## Ir1 Sn2 in #140
DFT-PBEsol results
volume: 19.6 Å³/atom
measured: Ir1 Sn2 (Fm-3m): volume = 21.22 Å³/atom (diffraction)

## Ag1 Pd3 Zr2 in #99
DFT-HSE06 results
volume: 17.5 Å³/atom

## In3PAs2 in P63mc
GFN1-xTB (tight binding) results
volume: 27.5 Å³/atom

## Mo1 Se2 in #166
BEEF-vdW results
volume: 21.2 Å³/atom

## Br1 Cl3 Cs1 O1 V1 in #1, biaxially strained by -1% in the (100) plane
DFT-r2SCAN results
volume: 28.8 Å³/atom

## NaYO2 in P63/mmc, -1% uniaxial strain along [11-20]
r²SCAN+SOC results
volume: 13.9 Å³/atom
measured: unstrained NaYO2 (C2/c): volume = 13.62 Å³/atom (diffraction)

## Ag2 Rh1 in #139
r²SCAN+rVV10 results
volume: 15.8 Å³/atom

## Pd1 S2 Ti1 in #187
AM05 results
volume: 17.3 Å³/atom

## Ga3 P1 Sb2 in #156
DFT-r2SCAN results
volume: 25.9 Å³/atom

## Hg2 Mg1 Te6 Zn3 in #156
DFT-r2SCAN results
volume: 31.7 Å³/atom

## NbTe2 in R3m
rVV10 results
volume: 28.0 Å³/atom
measured: NbTe2 (C2/m): volume = 26.20 Å³/atom (diffraction)

## Al3 Ru2 Ta1 in #99
MACE-MPA-0 (machine-learned potential) results
volume: 14.6 Å³/atom

## Cs5 F2 H3 in #12
DFT-r2SCAN results
volume: 29.8 Å³/atom

## BaB2SiTe6 in P1
DFT-PBEsol results
volume: 27.9 Å³/atom

## hR24-WB3
DFT-PBEsol results
volume: 9.1 Å³/atom

## Ge3 Si7 in #44, uniaxial [010] strain of -0.5%
DFT-r2SCAN results
volume: 20.8 Å³/atom